Computed values

Compound, Space group, Functional, Result, measured
SrZn₂Al₂, #139, r2SCAN, E_f -0.33 eV atom⁻¹, -
CuAsSe, Pnma, HSE06, computed energy band gap 0.15 eV, -
MgInCrO4, P4122, r2SCAN+U, in-plane (ab) electron effective mass 0.39 mₑ; electron effective mass along c 0.42 mₑ, -
SrCrO4, I41/a, GW (G0W0@r2SCAN), computed minimum direct band gap 4.83 eV; Z_VBM 0.74; Z factor at the conduction band edge 0.74; computed E_g (with SOC) 4.76 eV; computed minimum vertical band gap in the presence of SOC 4.83 eV, "SrCrO4 (P21/c): optical gap 2.45 eV (taken as an indirect gap, at an unstated temperature, by optical absorption, on a single crystal)"
RbNiAsF₆, #143, r2SCAN+U shifted to the HSE06 gap, photon energy at which the direct absorption coefficient reaches 1 μm⁻¹ 5.55 eV; computed onset energy in excess of the band gap E_g 0.03 eV; photon energy at which the direct absorption coefficient reaches 10 μm⁻¹ 6.65 eV; direct absorption coefficient at 589 nm 0.00 per μm; theoretical maximum power conversion efficiency of a 0.5 μm thick solar cell from direct absorption 0.0 %, -
HgZnS₂, #122, r2SCAN shifted to the HSE06 gap, refractive index at 589 nm (E ⊥ c) 2.81; refractive index along the c axis at 589 nm 2.72, -
HfCo₄P₂, #136, r2SCAN, N(E_F) 0.53 per eV per atom, -
Ca₂RuInN, #123, r2SCAN, Ru 4d orbital occupancy per atom 7.1; barycentre of the filled part of the Ru 4d band referenced to the Fermi energy -2.27 eV; In 5s orbital occupancy per atom 1.6; barycentre of the filled part of the In 5s band referenced to the Fermi energy -5.70 eV; In 5p orbital occupancy per atom 2.7; barycentre of the filled part of the In 5p band referenced to the Fermi energy -1.73 eV, -
LaIrAl, #62, r2SCAN, C44 51.3 GPa; C55 22.8 GPa; C66 15.4 GPa, -
TiPd2In2, Pmmn, r2SCAN, hyperbolic spectral bandwidth Δ(ħω) 0.03 eV; mean interband ε″ (800–2500 nm) 35, -
CuScSe₂, #156, HSE06, computed minimum direct band gap 2.25 eV; computed E_g (with SOC) 1.50 eV, -
MoNi15Zn4, P4/mmm, r2SCAN, N(E_F) 0.61 per eV per atom, -
LaZr4N6, Cmcm, r2SCAN, plasma frequency 2.80 eV; √⟨v_F²⟩ 6.04 ×10⁵ m/s; ρλ 40.9 ×10⁻¹⁶ Ω m²; lowest plasma frequency ω_p 1.44 eV; maximum plasma frequency 4.24 eV; electrical resistivity times electron mean free path (ρ·λ) for transport along the best axis 19.2 ×10⁻¹⁶ Ω m², -
PuSn₃, #221, r2SCAN, "abs. cross section per particle volume (small sphere in water, 400–700 nm) 12 μm²/μm³; abs. cross section per particle volume (small sphere in water, 700–1350 nm) 2.6 μm²/μm³", -
Y₂Cu₂Sb, #127, r2SCAN, principal EFG component V_zz at the Sb site -17.2 ×10²¹ V/m²; antimony electric field gradient (EFG) asymmetry parameter 0.00; magnitude of the Sb quadrupole coupling constant 226 MHz; highest ν_NQR(Sb) 67.9 MHz, -
Sc₄AgP, #216, r2SCAN, E_f -0.67 eV atom⁻¹, -